First-principles data

[r2SCAN] perovskite ZnKF3 (Pm-3m) (remark: of the electrons alone, at long wavelengths): refractive index = 1.51, birefringence = 0.000 [experimental value: refractive index 1.53 (at 589 nm)]
[HSE06] LiNbO3-type TaLiO3: volume = 10.5 Å³ per atom [experimental value: volume 10.56 Å³/atom (diffraction)]
[r2SCANh] L12 Cu3Au (Pm-3m): formation energy = -0.06 eV per atom [experimental value: formation enthalpy -29 kJ/mol (320 K)]
[B3LYP] BaGd2ZnO5 (Pnma): computed least direct gap = 4.98 eV